DFT results

| Formula | Symmetry | System | Theory | Remark | Result | experiment |
|---|---|---|---|---|---|---|
| Mn2PtIn | F-43m | - | SOGGA | - | formation enthalpy -0.1 eV atom⁻¹ | - |
| Mn$_{2}$MoN | R3m | - | DFT-r2SCAN | - | magnetic moment per atom 1.1 Bohr magnetons per atom | - |
| KMg$_{4}$PAs$_{2}$ | P4/mmm | - | DFT-HSE06 | - | formation enthalpy -0.7 eV atom⁻¹ | - |
| CaAgPb2 | P4/nmm | - | DFT (LDA) | - | volume 25 Å³ per atom | - |
| C28H18N2O2 | P21/c | at 6 GPa | HSE06+D3(BJ) | - | computed direct gap E$_{g}$,dir 0.555 eV | C28H18N2O2 (P21/c): optical gap = 1.7 eV (film, UV-vis absorption edge) |
| ordered Co$_{3}$Si$_{0.5}$Ge$_{1.5}$ | Cm | uniaxial strain ε = -2.4% along [001] | DFT-PBEsol | - | density of states within about 0.2 eV of the Fermi energy 0.443 states/eV per atom; energy difference ΔE with respect to the unstrained lattice 5.464 meV atom⁻¹; σ$_{uniaxial}$ (tensile > 0) -6.045 GPa | - |
| Ti$_{3}$Mo | Immm | - | DFT (LDA) | - | density of states within about 0.2 eV of the Fermi energy 1.339 states/eV per atom; avg. Fermi velocity v$_{F}$ 2.688 10⁵ m/s | - |
| Y$_{2}$TiMoCSi$_{2}$ | P1 | - | DFT-r2SCAN | - | formation enthalpy -0.7 eV atom⁻¹ | - |
| Hf3Co6B3Si2Ge | Fmm2 | -0.75% biaxial strain in the (001) plane | WC | - | density of states within about 0.4 eV of the Fermi energy 0.524 states/eV per atom | - |
| CuCdGaS3 | Cm | P1 order with 57% unlike pairs | DFT-r2SCAN | - | hole conductivity effective mass (directional harmonic mean) 0.413 mₑ; relative energy vs. Cm ordering 14.55 meV atom⁻¹ | - |
| TaAg$_{8}$ | I4/mmm | - | TM | - | density of states within about 0.2 eV of the Fermi energy 0.407 states/eV per atom | - |
| Pu | I4/mmm | - | DFT-PBEsol | - | unit-cell parameter c 4.927 Å; mass per unit volume 21.16 g/cm^3 | Pu (monoclinic, P21/m): density = 19.86 g/cm³ (298 K) |
| Ti$_{4}$NbMoNi$_{2}$ | P4/mmm | - | SevenNet-l3i5 (machine-learned potential) | - | elastic stiffness c44 31.27 GPa; polycrystalline Poisson's ratio ν (Hill average) 0.426; isotropic aggregate V$_{P}$ 5.243 km/s; v$_{t}$ (polycrystal) 1.882 km/s; elastic-constant Debye temperature T$_{D}$ 256.8 K | - |
| O | C2/m | - | DFT (LDA) | - | computed direct gap E$_{g}$,dir 1.218 eV | - |
| La2AuCu | Pmc21 | - | DFT-HSE06 | - | volume 27 Å³ per atom | - |
| Ru$_{2}$Co$_{3}$Si$_{10}$ | R$\bar{3}$m | under 5 GPa pressure | DFT-PBEsol | - | volume 13 Å³ per atom | - |
| NbAg5Zn4 | P4/mmm | - | DFT-r2SCAN | - | mass per unit volume 9.332 g/cm^3; average nearest-neighbour interatomic distance 2.770 Å; lattice parameter a 2.852 Å; unit-cell parameter c 19.55 Å; ⟨d⟩ from the Nb site to its 12 NNs 2.935 Å | - |
| Sb2InSn | P4/mmm | -3% biaxial strain in the (001) plane, other dimensions held | DFT-r2SCAN | doubtful | energy difference ΔE with respect to the unstrained lattice 27.56 meV atom⁻¹ | - |
| SrO | P6$_{3}$/mmc | - | DFT-HSE06 | doubtful | polycrystalline Poisson's ratio ν (Hill average) 0.336; isotropic aggregate V$_{P}$ 5.137 km/s | SrO (cubic, Fm-3m): Poisson's ratio = 0.21 (293 K, polycrystal average from single-crystal data); SrO (phase not stated): longitudinal speed of sound = 5.899 km/s (80 K, Hill average of single-crystal elastic constants) |
| Ta4ReSe10 | Cm | - | DFT-HSE06 | - | computed VBM–CBM gap 0.0 eV | - |
| Ge$_{2}$Bi$_{2}$S$_{2}$Te$_{3}$ | R3m | -1.6% biaxial strain parallel to (0001) | r²SCAN+rVV10 | - | volume 28 Å³ per atom | - |
| ZnTe | - | - | HISS | - | electron band mass 0.13 mₑ | electron mass = 0.13 m_e |
| LiYbO$_{2}$ | R$\bar{3}$m | - | DFT-HSE06 | 4f levels left out | computed direct gap E$_{g}$,dir 6.853 eV; hole conductivity effective mass (directional harmonic mean) 1.595 mₑ | - |
| LaFeO$_{3}$ | R$\bar{3}$c | up-up-down-down spin configuration | DFT-PBEsol | - | density of states within about 0.4 eV of the Fermi energy 0.633 states/eV per atom; largest single-site spin moment (m$_{max}$) 2.340 μ_B; ΔE vs. the FM-start solution 120.4 meV per Fe atom | LaFeO3 (orthorhombic perovskite, Pnma): ordered moment = 4.6 μB (for Fe) |
| RuGe | P6/mmm | on the lattice of FeGe | PBEsol+SOC | - | magnetic moment per atom 0.2 Bohr magnetons per atom | - |
| La2Li2HfZrPt4 | C222 | - | DFT-r2SCAN | - | computed VBM–CBM gap 0.0 eV | - |
| C20H8S2 | P21/c | at 3 GPa | r²SCAN+D3(BJ) | - | electron band mass 3.21 mₑ | - |
| SmYCo | Immm | - | DFT-PBEsol | doubtful | mass per unit volume 6.767 g/cm^3; average nearest-neighbour interatomic distance 2.604 Å; lattice parameter a 3.674 Å; unit-cell edge length b 6.822 Å; unit-cell parameter c 11.68 Å; ⟨d⟩ from the Sm site to its 2 NNs 2.709 Å | - |
| NaRhF6 | R-3 | +1% biaxial strain in the (0001) plane | DFT-PBEsol | doubtful: the cell may not be fully relaxed | energy difference ΔE with respect to the unstrained lattice -0.225 meV atom⁻¹ | - |
| Hf4ZrSe10 | - | sheet, +1.5% biaxial strain in its plane | optPBE-vdW | - | ionization potential 5.9 eV | - |
| Cr4AlGa | Cmmm | - | DFT (LDA) | - | density of states within about 0.2 eV of the Fermi energy 0.833 states/eV per atom | - |
| Ge$_{3}$AsO$_{4}$F$_{3}$ | R3 | - | rev-vdW-DF2 | - | formation enthalpy -1.6 eV atom⁻¹ | - |